Computed values

GGA-PBEsol run on CrAs2 [Pnn2], at 10 GPa finished: atomic volume = 15.6 Å³ per atom
MACE-MPA-0 (machine-learned potential) run on In₃Al₂N₂Sb₃ [No. 160] finished: atomic volume = 24.8 Å³ per atom
PET-OMat-S (machine-learned potential) run on Ni-In-Al-Ga compound Ni₁₂In₂AlGa [No. 139] finished: atomic volume = 12.2 Å³ per atom
SCAN run on ZrGe [Pnma] finished: atomic volume = 18.7 Å³ per atom
OFR2 run on LaV2B2 [I4/mmm] finished: atomic volume = 15.2 Å³ per atom
SevenNet-0 (machine-learned potential) run on NaSbS₂ [No. 12] finished: atomic volume = 24.3 Å³ per atom; vs observed: NaSbS2 (P-1): volume 23.95 Å³/atom (diffraction)
PET-MAD-S 1.6 (machine-learned potential) run on hafnium vanadium oxide (HfV₃O₆) [No. 148] finished: atomic volume = 12.1 Å³ per atom
r²SCAN run on Ag2CuSnS4 [I-42m] finished: atomic volume = 22.1 Å³ per atom